DFT results

DFT (LDA) predicts that ordered Ga0.75Al0.25P0.5As0.5 (space group No. 115) has a computed maximum gap around the Fermi energy of 1.026 eV and a computed HOMO-LUMO energy gap ΔE_HL of 1.026 eV.
DFT (r2SCAN) predicts that ordered RbCl0.75Br0.25 (space group No. 139) has a computed maximum gap around the Fermi energy of 5.277 eV and a computed HOMO-LUMO energy gap ΔE_HL of 5.277 eV.
hybrid DFT (HSE06) gives Ca2LaNbO6 (space group Pc) a computed maximum gap around the Fermi energy of 5.177 eV and a computed HOMO-LUMO energy gap ΔE_HL of 5.177 eV.
DFT-PBEsol gives BaTiN2 (space group P4/nmm) a computed maximum gap around the Fermi energy of 0.522 eV and a computed HOMO-LUMO energy gap ΔE_HL of 0.522 eV.
hybrid DFT (HSE06) gives a neutral As vacancy (site 3 of 4) in InGa3As4 (space group Pm) (32-atom cell) a computed maximum gap around the Fermi energy of 0.243 eV and a computed HOMO-LUMO energy gap ΔE_HL of 0.000 eV. Experimentally, In0.25Ga0.75As (alloy, F-43m) has a band gap of 1.18 eV (film, strained on GaAs, optical measurement).
hybrid DFT (HSE06) predicts that a neutral Cl vacancy in MgAgCl3 (space group R-3) (40-atom cell) (remark: doubtful) has a computed maximum gap around the Fermi energy of 1.802 eV.
hybrid DFT (HSE06) gives InGa3N4 (space group Pmm2) a computed maximum gap around the Fermi energy of 2.069 eV and a computed HOMO-LUMO energy gap ΔE_HL of 2.069 eV. Experimentally, InGa3N4 (alloy, P63mc) has a band gap of 2.55 eV (film, 105 nm, 295 K, optical transmission).
optB86b-vdW gives Mo4SSe5Te2 (space group P1) a computed maximum gap around the Fermi energy of 0.612 eV and a computed HOMO-LUMO energy gap ΔE_HL of 0.612 eV.